{"formula": "FeB-type TiSi", "sg": "Pnma", "xc": "CHGNet 0.3.0 (machine-learned potential)", "average volume per atom [Å³ per atom]": 14.8}
{"formula": "monoclinic CuCdGaS₃", "sg": "Cm", "xc": "DFT (PBEsol)", "remark": "without LO-TO splitting", "highest phonon wavenumber at q = 0 (without LO–TO splitting) [cm-1]": 366}
{"formula": "K3ClBr2", "sg": "P-3m1", "xc": "r2SCAN meta-GGA", "remark": "without LO-TO splitting", "highest phonon wavenumber at q = 0 (without LO–TO splitting) [cm-1]": 168}
{"formula": "Ruddlesden–Popper Sr₃Ti₂O₇", "case": "-0.8% equibiaxial strain in (001)", "xc": "r2SCAN meta-GGA", "softest optical mode frequency at q = 0 (negative if unstable) [cm-1]": 92.81, "one-third of the trace of the high-frequency dielectric tensor": 4.918, "mean long-wavelength refractive index": 2.218, "extraordinary minus ordinary refractive index": -0.056, "experiment": "unstrained Sr3Ti2O7 (I4/mmm): electronic permittivity 4.7 (powder, infrared reflectivity fit)"}
{"formula": "tetragonal V₃Ge", "sg": "P4/mmm", "xc": "DFT-LDA", "remark": "doubtful: it includes the strain energy of another functional's geometry", "enthalpy of formation [eV atom⁻¹]": -0.26, "experiment": "V3Ge (cubic, Pm-3n): formation enthalpy -141.2 kJ/mol (298 K)"}
{"formula": "hexagonal SrCuGe", "sg": "P6̄m2", "xc": "HISS", "calculated band gap [eV]": 0.00}
{"formula": "fluorite-type PtSn₂", "xc": "SCAN", "D(E) averaged from about 0.2 eV below to about 0.2 eV above EF [states/eV per atom]": 0.289, "Fermi-surface average of vF [10⁵ m/s]": 9.209}
{"formula": "tetragonal LaCoNiB₂", "sg": "I4̄m2", "xc": "r2SCAN meta-GGA", "average volume per atom [Å³ per atom]": 13.2}
{"formula": "D019 Mn₃Ge", "case": "under uniaxial strain of -1.5% in the [0001] direction", "xc": "OFR2", "D(E) averaged from about 0.2 eV below to about 0.2 eV above EF [states/eV per atom]": 0.627, "spin polarisation in the vicinity of the Fermi level [%]": -21.86, "max. atomic spin moment ms [μ_B]": 3.166, "experiment": "unstrained Mn3Ge (hexagonal, breathing kagome, P63/mmc): ordered moment 2.2 μB (for Mn, 10 K, polarized neutron diffraction)"}
{"formula": "trigonal RaCd₂Sb₂", "sg": "P3̄m1", "case": "at 6 GPa", "xc": "r2SCAN meta-GGA", "average volume per atom [Å³ per atom]": 30.3}
{"formula": "orthorhombic NbWRuCu", "sg": "Pmm2", "xc": "DFT-LDA", "calculated band gap [eV]": 0.00}
{"formula": "rhombohedral As₃Se₂", "sg": "R3̄m", "xc": "DFT (PBEsol)", "D(E) averaged from about 0.2 eV below to about 0.2 eV above EF [states/eV per atom]": 0.451}